crystal & space group & system & method & remark & result & measured \\
\hline
InAlO3 & R3c & - & HSE06 & - & theoretical E$_g$^dir 4.123 eV & - \\
CuZrF$_6$ & R-3, no. 148 & - & AM05 & - & theoretical band gap 0.00 eV & - \\
Co$_2$S & Cmcm, no. 63 & - & rev-vdW-DF2 & - & cell volume per atom 13.8 A^3/atom & - \\
ErPS4 & I41/amd & - & MACE-MPA-0 (machine-learned potential) & without LO-TO splitting & top zone-centre optical mode 486 cm⁻¹ & - \\
Fe$_3$CuPtNi$_7$ & Pmmm, no. 47 & - & PBEsol & - & electronic DOS in a window of about ±0.4 eV centered on the Fermi energy 0.901 states/eV per atom; DOS spin polarization near E$_F$ -60.47 %; largest local magnetic moment (spin contribution) 2.941 μ_B & - \\
Ti$_3$Se$_5$ & C2/c, no. 15 & - & GFN1-xTB (tight binding) & - & electronic DOS in a window of about ±0.4 eV centered on the Fermi energy 2.430 states/eV per atom & - \\
CaV$_2$O$_6$ & C2/m, no. 12 & - & LDA & - & directionally averaged hole effective mass (harmonic mean) 2.986 mₑ & - \\
Li$_3$N & P6/mmm, no. 191 & biaxially strained by -2% in the (0001) plane & r2SCAN & without LO-TO splitting & top zone-centre optical mode 673 cm⁻¹ & - \\
C$_2$H$_8$FN$_4$O$_4$P & Cc, no. 9 & - & HSE06+BSE & - & electron–hole binding energy of the lowest direct excitonic state 3.004 eV; energy of the first bright exciton 4.808 eV; RI at 589 nm (incl. excitons) 1.696 & - \\
PbSrTi$_2$O$_6$ & I-42m, no. 121 & at a pressure of 4 GPa & evGW0@r²SCAN & - & theoretical E$_g$^dir 3.776 eV & - \\
GaAl$_2$B$_2$As$_5$ & R3m, no. 160 & - & MGGAC & - & median energy of optical excitations 5.520 eV & - \\
B$_5$P$_3$As$_2$ & C2, no. 5 & - & r2SCAN & - & cell volume per atom 12.4 A^3/atom & - \\
Ti$_2$Pd$_3$NiGe$_3$ & Amm2, no. 38 & biaxially strained by -0.75% in the (001) plane & r2SCAN & - & unit-cell edge length a 3.679 Å; lattice constant b 11.21 Å; c 6.562 Å; density ρ 8.492 g/cc; average nearest-neighbor distance 2.534 Å; shortest Ni–X distance (X in the first shell) 2.497 Å & - \\
TiWAl$_{10}$ & P312, no. 149 & biaxially strained by +0.5% in the (0001) plane & PBEsol & - & out-of-plane strain normal to (0001) -0.262 % & - \\
Ba$_2$LaSbO$_6$ & Fm-3m, no. 225 & - & PBEsol & - & theoretical band gap 4.14 eV & - \\
AlAsSiS & P3m1 & +1% biaxial strain in the (0001) plane & PET-OMAD-S+D3(BJ) (machine-learned potential) & - & cell volume per atom 20.9 A^3/atom & - \\
InS & I4/mmm & at 1.5 GPa & PBEsol & - & cell volume per atom 21.2 A^3/atom & InS (Pnnm) at ambient pressure: volume 23.29 Å³/atom (diffraction) \\
LiLuTe$_2$ & R-3m, no. 166 & - & PBEsol & without LO-TO splitting & top zone-centre optical mode 220 cm⁻¹ & - \\
orthorhombic inverse perovskite Ca$_3$SiO & Pnma, no. 62 & +1% biaxial (010) strain at constant perpendicular cell length & PBEsol & - & energy relative to the unstrained structure 1.711 meV per atom; mean biaxial stress (tension positive) 1.511 GPa & - \\
Al5P2As3 & I-4m2 & at 1 GPa & mBJ & - & strong optical absorption onset E$_{onset}$ at 10 μm⁻¹ 3.783 eV; reflectance at 589 nm 24.21 %; refractive index n (λ = 589 nm) 2.937; extinction coefficient at 589 nm 0.000; refractive index n (λ = 193 nm) 1.623; extinction coefficient at 193 nm 2.920 & - \\
Si$_6$Sn$_5$ & C2/c, no. 15 & - & PET-OMat-S (machine-learned potential) & - & ΔH$_f$ 0.33 eV atom⁻¹ & - \\
CuFeBr$_2$I$_2$ & P1, no. 1 & - & HSE03 & - & total magnetic moment per atom 0.00 μ_B/atom & - \\
C6N6Te3 & P21/m & - & rVV10 & - & mean distance d$_{avg}$ of the 2 nearest atoms from the Te site 2.151 Å & - \\
B20 MnSi & - & uniaxial [001] strain of +1% & MACE-MPA-0 (machine-learned potential) & - & cell volume per atom 11.8 A^3/atom & unstrained MnSi (P213): volume 11.84 Å³/atom (diffraction) \\
NbSn$_2$S$_6$ & C2/m, no. 12 & with the lattice vectors of VSn$_2$S$_6$ & r²SCAN+D3(BJ) & - & electronic DOS in a window of about ±0.2 eV centered on the Fermi energy 0.211 states/eV per atom; G$_H$ 25.34 GPa; Hill-averaged Young's modulus 63.79 GPa; Poisson's ratio (Voigt–Reuss–Hill average) 0.259 & - \\
Zr$_3$GeO$_8$ & I-42m, no. 121 & - & PBEsol & - & directionally averaged hole effective mass (harmonic mean) 1.886 mₑ & - \\
VAu & P4/mmm, no. 123 & +3% [001] uniaxial strain, lateral dimensions fixed & SevenNet-l3i5 (machine-learned potential) & - & energy relative to the unstrained structure 10.74 meV per atom; stress along the uniaxial loading direction (positive for tension) 7.050 GPa & - \\
NbCo$_4$Ru$_5$ & P4/mmm, no. 123 & - & PET-OMat-S (machine-learned potential) & - & ΔH$_f$ 0.17 eV atom⁻¹ & - \\
Hf$_2$ZrGe$_2$ & P4/mbm, no. 127 & - & PBEsol & - & electronic DOS in a window of about ±0.2 eV centered on the Fermi energy 0.718 states/eV per atom & - \\
FeIr$_4$Zn$_2$Sn & P4/mmm, no. 123 & - & v2-sregTM & - & total magnetic moment per atom 0.54 μ_B/atom & - \\
Zr$_4$NO & I4$_1$md, no. 109 & -3% [001] uniaxial strain, lateral dimensions fixed & PBEsol & - & energy relative to the unstrained structure 16.42 meV per atom; stress along the uniaxial loading direction (positive for tension) -11.23 GPa & - \\
BeZn$_3$S$_4$ & P-43m, no. 215 & - & PBEsol & - & ε$_s$ 8.6 & - \\